Simulation summary

Crystal	Space group	Case	expt.	Functional	Remark	Result
Ga2GeSe	#122	-	-	evGW0 from r2SCAN	-	smallest direct gap from eigenvalue self-consistent GW0 1.40 eV
α-magnesium sesquicarbide	-	Li in an interstitial position	-	the study of a defect (r2SCAN, against HSE06's band edges)	-	defect formation energy at mid-gap under the most favorable growth conditions 0.36 eV; energy to form the interstitial from its elemental reservoir at a mid-gap Fermi level 0.14 eV
Ag2BeSnSe4	I-42m	(102) surface	-	r2SCAN+rVV10	perhaps lowered by a distortion	surface energy 0.49 J/m²
R-niobium(V) oxide	-	neutral O vacancy defect, O-rich	-	r2SCAN	-	ΔEf 4.28 eV
half-Heusler LuPdBi (100) surface	#216	-	-	r2SCAN+rVV10	-	workfunction 3.62 eV
Ti6ON2 (210) surface	#136	-	-	r2SCAN	-	workfunction 3.94 eV
Ti11HgB24 (01-11) surface	#166	-	-	r2SCAN	-	surface energy 2.69 J/m²
bismuth tungstate	#41	-	Bi2WO6 (Pca21): volume 13.53 Å³/atom (296 K, diffraction)	r2SCAN	-	volume 13.9 Å3/atom